Formula & Space group & Theory & Result & measured \\
\hline
tetragonal perovskite SRO & I4/mcm & DFT (r2SCAN) & N(E) within ~0.2 eV of E_F 0.248 states/eV per atom; spin polarization ratio near the Fermi energy -90.85 %; largest local spin magnetic moment μ_spin 1.123 μB & SrRuO3 (Pnma): ordered moment 1.4 μB (for Ru, neutron powder diffraction) \\
orthorhombic HfWRu₂ & Pmmm & DFT (PBEsol) & N(E) within ~0.2 eV of E_F 0.990 states/eV per atom; average electron speed at the Fermi level 3.849 10⁵ m/s & - \\